When Ti₂NbN₃ [Immm] (+2% biaxial strain in the (100) plane) is calculated with PBE, the cell volume per atom is 10 Å3/atom.

We ran PET-MAD-S 1.6 (machine-learned potential) on hexagonal LaBr₃ and found that its cell volume per atom is 32 Å3/atom. Experimentally, it has a volume of 30.98 Å³/atom (diffraction).

When ordered Mg₀.₅Zn₀.₅Cu₃ [P4/mmm] (-1.6% biaxial strain in the (110) plane) is calculated with PBEsol+D3, the DOS near EF (about ±0.2 eV) is 0.292 states/eV per atom.

We ran r²SCAN on CuS [P6₃mc] and found that its mass density is 4.609 g/cm³, its average nearest-neighbour interatomic distance is 2.233 Å, its lattice constant a is 3.603 Å and its mean distance d_avg of the 4 nearest atoms from the Cu site is 2.238 Å. Experimentally, CuS (covellite, P63/mmc) has a density of 4.6 g/cm³.

When pyrochlore Lu2Ti2O7 [Fd-3m] (at 2 GPa) is calculated with PET-MAD-S 1.6 (machine-learned potential), the cell volume per atom is 11 Å3/atom.

We ran optB88-vdW on SiCO₄ [Cmmm] (remark: doubtful: it includes the strain energy of another functional's geometry) and found that its E_f is -1.1 eV per atom.

We ran PBEsol+U on Pb₂TiRuO₆ [Pmm2] and found that its theoretical E_gap is 0.0 eV.

We ran r2SCAN+D3(BJ) on cubic perovskite CsCaBr₃ [Pm-3m] and found that its cell volume per atom is 37 Å3/atom.

When Sc₃Mn₂FeO₉ [P-1] is calculated with PBE+U, the cell volume per atom is 11 Å3/atom.

When MnBC [P-6m2] is calculated with LDA, the net magnetic moment μ is 1.1 μ_B/atom.

We ran PBE on LaPd2Ga3 [P6/mmm] (-1.2% biaxial strain in the (10-10) plane) and found that its cell volume per atom is 19 Å3/atom. Measurements on unstrained LaPd2Ga3 (P6/mmm) find a volume of 18.29 Å³/atom (diffraction).

When SnCdTe2 [C2/m] (on the lattice of SnGeTe2) is calculated with PBE, the DOS near EF (about ±0.2 eV) is 0.260 states/eV per atom and the mean Fermi speed is 5.983 10⁵ m/s.